Computed values

Crystal, Symmetry, System, Method, Remark, Result, measured
omega-titanium, -, -, GFN1-xTB (tight binding), -, atomic volume 18.2 Å³ per atom, Ti (P63/mmc): volume 17.66 Å³/atom (diffraction)
CrPSe4, -, free-standing 2D crystal, DFT-PBE, -, average distance from each atom to its closest neighbor 2.287 angstrom; vertical distance between the top and bottom atoms 3.919 angstrom; cell parameter a 7.670 angstrom; b lattice parameter 11.60 angstrom; average distance from the Se site to its first coordination shell 2.247 angstrom, -
cubic niobium nitride, -, -, DFT-PBEsol, -, Fermi-level density of states 0.435 states/eV per atom; average Fermi velocity 8.941 10⁵ m/s, -
TiGa2SrO6, "R32, #155", -, AM05, -, average electron effective mass 1.14 m_0, -
AlSc2YN4, "Cm, #8", -, PET-MAD-S 1.6 (machine-learned potential), -, incompressibility 172 GPa, -
BeZnS2, P3m1, -, DFT-PBE, -, ρ 3.323 g cm⁻³; average distance from each atom to its closest neighbor 2.177 angstrom; cell parameter a 3.641 angstrom; cell parameter along the c axis 6.030 angstrom; average distance from the S site to its first coordination shell 2.209 angstrom, -
2H-barium manganite, "P63/mmc, #194", P = 3 GPa, DFT-PBE, not the ground state, magnetic moment 0.60 μ_B/atom, -
SbFeNi2O6, "R3, #146", -, DFT-PBE, -, ΔEf -0.98 eV per atom, -